formula	space group	system	functional	result	experiment
hexagonal potassium peroxide	#194	-	PET-OMAD-S (machine-learned potential)	elastic constant C44 18.27 GPa; Poisson's ratio (Hill average) 0.319; longitudinal speed of sound in a polycrystal 4.521 km/s; transverse speed of sound in a polycrystal 2.329 km/s; elastic Debye temperature 298.3 K	-
rhombohedral ordered Sc0.25Al0.5Ga0.25N	#166	-	PET-OMAD-S+D3(BJ) (machine-learned potential)	elastic constant C44 150.3 GPa; Poisson's ratio (Hill average) 0.205; longitudinal speed of sound in a polycrystal 9.552 km/s; transverse speed of sound in a polycrystal 5.816 km/s; elastic Debye temperature 916.6 K	-
Nb2Hf2C3	I4/mmm	-	SevenNet-0 (machine-learned potential)	elastic constant C44 74.01 GPa; Poisson's ratio (Hill average) 0.315; longitudinal speed of sound in a polycrystal 5.928 km/s; transverse speed of sound in a polycrystal 3.083 km/s; elastic Debye temperature 431.4 K	-
NaTl-type LiCd	-	-	PBEsol	elastic constant C44 36.50 GPa; Poisson's ratio (Hill average) 0.310	-
tetragonal molybdenum monoarsenide	#109	-	PET-OMAD-S (machine-learned potential)	elastic constant C44 66.48 GPa; Poisson's ratio (Hill average) 0.338; longitudinal speed of sound in a polycrystal 5.604 km/s; transverse speed of sound in a polycrystal 2.774 km/s; elastic Debye temperature 368.8 K	-
Co2ZrSi2	I4/mmm	at 10 GPa	PET-OMAD-S (machine-learned potential)	elastic constant C44 131.7 GPa; Poisson's ratio (Hill average) 0.274; longitudinal speed of sound in a polycrystal 7.447 km/s; transverse speed of sound in a polycrystal 4.158 km/s; elastic Debye temperature 593.6 K	-
V	Im-3m	-	PBEsol	elastic constant C44 20.53 GPa; Poisson's ratio (Hill average) 0.416; longitudinal speed of sound in a polycrystal 6.123 km/s; transverse speed of sound in a polycrystal 2.320 km/s; elastic Debye temperature 333.6 K	C44 43.2 GPa (cubic, single crystal, 300 K), Poisson's ratio 0.37 (bcc, 298 K), longitudinal speed of sound 6000 m/s, or 6 km/s (bcc), transverse speed of sound 2805 m/s (bcc, polycrystal), Debye temperature 399 K (0 K, from elastic constants)
rhombohedral ordered Al0.25Sc0.25In0.5N	#160	-	PET-OMat-S+D3(BJ) (machine-learned potential)	elastic constant C44 106.1 GPa; Poisson's ratio (Hill average) 0.252; longitudinal speed of sound in a polycrystal 7.248 km/s; transverse speed of sound in a polycrystal 4.175 km/s; elastic Debye temperature 616.7 K	-
rhombohedral sodium azide	#166	-	SevenNet-l3i5 (machine-learned potential)	elastic constant C44 3.93 GPa; Poisson's ratio (Hill average) 0.360; longitudinal speed of sound in a polycrystal 4.549 km/s; transverse speed of sound in a polycrystal 2.127 km/s; elastic Debye temperature 287.9 K	-
tetragonal NbTa2C3	#139	-	PET-OMat-S (machine-learned potential)	elastic constant C44 138.4 GPa; Poisson's ratio (Hill average) 0.258; longitudinal speed of sound in a polycrystal 6.688 km/s; transverse speed of sound in a polycrystal 3.819 km/s; elastic Debye temperature 563.1 K	-
InGa2N3	P3m1	-	PET-OMAD-S (machine-learned potential)	elastic constant C44 61.86 GPa; Poisson's ratio (Hill average) 0.295; Vickers hardness (empirical estimate) 11.29 GPa; longitudinal speed of sound in a polycrystal 6.318 km/s; transverse speed of sound in a polycrystal 3.407 km/s; elastic Debye temperature 484.9 K	-
tetragonal ScAu2	#139	-	PET-OMAD-S (machine-learned potential)	elastic constant C44 64.68 GPa; Poisson's ratio (Hill average) 0.324	-
cubic ScAg2Mg	#225	-	PBEsol	elastic constant C44 49.11 GPa; Poisson's ratio (Hill average) 0.331; longitudinal speed of sound in a polycrystal 4.424 km/s; transverse speed of sound in a polycrystal 2.223 km/s; elastic Debye temperature 281.0 K	-
trigonal lanthanum sulfide	#164	-	PET-OMAD-S (machine-learned potential)	elastic constant C44 24.87 GPa; Poisson's ratio (Hill average) 0.364; longitudinal speed of sound in a polycrystal 4.036 km/s; transverse speed of sound in a polycrystal 1.866 km/s; elastic Debye temperature 211.0 K	La2S3 (γ, Th3P4-defect structure, I-43d): Debye temperature 285 K
hexagonal Zr2RuN	#194	-	PET-MAD-S 1.6 (machine-learned potential)	elastic constant C44 59.16 GPa; Poisson's ratio (Hill average) 0.306; longitudinal speed of sound in a polycrystal 6.150 km/s; transverse speed of sound in a polycrystal 3.251 km/s; elastic Debye temperature 436.4 K	-
Ti3Ru2Al	P4/mmm	-	PET-OMat-S (machine-learned potential)	elastic constant C44 82.20 GPa; Poisson's ratio (Hill average) 0.313; longitudinal speed of sound in a polycrystal 6.124 km/s; transverse speed of sound in a polycrystal 3.194 km/s; elastic Debye temperature 430.7 K	-
rhombohedral ordered Cd0.5Zn0.5Se0.5Te0.5	#160	-	PBEsol	elastic constant C44 16.29 GPa; Poisson's ratio (Hill average) 0.336; longitudinal speed of sound in a polycrystal 3.561 km/s; transverse speed of sound in a polycrystal 1.769 km/s; elastic Debye temperature 194.4 K	-
α-magnesium antimonide	-	at 2 GPa	PET-OMAD-S (machine-learned potential)	elastic constant C44 22.03 GPa; Poisson's ratio (Hill average) 0.312; longitudinal speed of sound in a polycrystal 4.287 km/s; transverse speed of sound in a polycrystal 2.243 km/s; elastic Debye temperature 256.7 K	Mg3Sb2 (P-3m1) at ambient pressure: longitudinal speed of sound 3.794 km/s (polycrystal, resonant ultrasound spectroscopy), transverse speed of sound 1.984 km/s (polycrystal, resonant ultrasound spectroscopy), Debye temperature 241 K (single crystal, calorimetric, T^3 term of low-temperature heat capacity)
trigonal HfMoCN	#156	-	PET-OMAD-S (machine-learned potential)	elastic constant C44 129.2 GPa; Poisson's ratio (Hill average) 0.255; longitudinal speed of sound in a polycrystal 6.571 km/s; transverse speed of sound in a polycrystal 3.768 km/s; elastic Debye temperature 560.9 K	-
rhombohedral TaWMoC2	#160	-	PET-OMat-S (machine-learned potential)	elastic constant C44 108.7 GPa; Poisson's ratio (Hill average) 0.313; longitudinal speed of sound in a polycrystal 5.756 km/s; transverse speed of sound in a polycrystal 3.003 km/s; elastic Debye temperature 435.1 K	-
cubic lithium	#229	at 1 GPa	PBE	elastic constant C44 11.72 GPa; Poisson's ratio (Hill average) 0.380	Li (Im-3m) at ambient pressure: Poisson's ratio 0.362; Li (bcc, Im-3m) at ambient pressure: C44 10.8 GPa (single crystal, 78 K, adiabatic)
rhombohedral PbSnS2	#166	-	PET-OMAD-S (machine-learned potential)	elastic constant C44 47.23 GPa; Poisson's ratio (Hill average) 0.296; longitudinal speed of sound in a polycrystal 3.675 km/s; transverse speed of sound in a polycrystal 1.980 km/s; elastic Debye temperature 226.1 K	-
In2AlP2Sb	I-4m2	-	PET-MAD-S 1.6 (machine-learned potential)	elastic constant C44 35.55 GPa; Poisson's ratio (Hill average) 0.297; Vickers hardness (empirical estimate) 4.335 GPa; longitudinal speed of sound in a polycrystal 4.654 km/s; transverse speed of sound in a polycrystal 2.499 km/s; elastic Debye temperature 278.6 K	-
B1 barium selenide	-	-	PBEsol	elastic constant C44 15.39 GPa; Poisson's ratio (Hill average) 0.262; longitudinal speed of sound in a polycrystal 3.720 km/s; transverse speed of sound in a polycrystal 2.111 km/s; elastic Debye temperature 213.4 K	-
trigonal WMoCSi	#156	-	MACE-MPA-0 (machine-learned potential)	elastic constant C44 88.05 GPa; Poisson's ratio (Hill average) 0.335; longitudinal speed of sound in a polycrystal 5.710 km/s; transverse speed of sound in a polycrystal 2.843 km/s; elastic Debye temperature 409.6 K	-
Heusler LiNi2Ge	-	-	PBEsol	elastic constant C44 112.6 GPa; Poisson's ratio (Hill average) 0.359	-
rock-salt ScSe	Fm-3m	-	r²SCAN	elastic constant C44 26.50 GPa; Drude plasma energy (mean over directions) 6.023 eV; resistivity times mean free path, ρλ (mean over directions) 9.532 10⁻¹⁶ Ω m²; Poisson's ratio (Hill average) 0.283; longitudinal speed of sound in a polycrystal 5.414 km/s; transverse speed of sound in a polycrystal 2.977 km/s	-
Hg2SSe	P3m1	-	LDA	elastic constant C44 12.46 GPa; Poisson's ratio (Hill average) 0.388; longitudinal speed of sound in a polycrystal 3.170 km/s; transverse speed of sound in a polycrystal 1.358 km/s; elastic Debye temperature 153.7 K	-
rutile tin dioxide	#136	relaxed from the Pnnm structure	PET-OMAD-S (machine-learned potential)	elastic constant C44 87.47 GPa; energy relative to the rutile structure 0.000 meV/atom; Poisson's ratio (Hill average) 0.381	C44 103.1 GPa (cassiterite (rutile structure), 298 K), Poisson's ratio 0.29 (single crystal, Voigt-Reuss-Hill average of ultrasonic elastic constants)
cubic HfCu2In	#225	-	PBEsol	elastic constant C44 81.77 GPa; Poisson's ratio (Hill average) 0.322; longitudinal speed of sound in a polycrystal 4.381 km/s; transverse speed of sound in a polycrystal 2.246 km/s; elastic Debye temperature 299.0 K	-
wurtzite boron nitride	-	-	PET-OMAD-S (machine-learned potential)	elastic constant C44 312.7 GPa; Poisson's ratio (Hill average) 0.130; Vickers hardness (empirical estimate) 54.27 GPa; longitudinal speed of sound in a polycrystal 15.52 km/s; transverse speed of sound in a polycrystal 10.12 km/s; elastic Debye temperature 1831 K	Knoop hardness 3400 kgf/mm² (wurtzite), longitudinal speed of sound 16000 m/s (wurtzite, orientational average, inelastic X-ray scattering), transverse speed of sound 11450 m/s (wurtzite, orientational average, inelastic X-ray scattering), Debye temperature 1460 K (w-BN (wurtzite)); BN (cubic, F-43m): Poisson's ratio 0.15
trigonal PbBe2P2	#164	-	PET-MAD-S 1.6 (machine-learned potential)	elastic constant C44 26.67 GPa; Poisson's ratio (Hill average) 0.275; longitudinal speed of sound in a polycrystal 4.692 km/s; transverse speed of sound in a polycrystal 2.616 km/s; elastic Debye temperature 336.6 K	-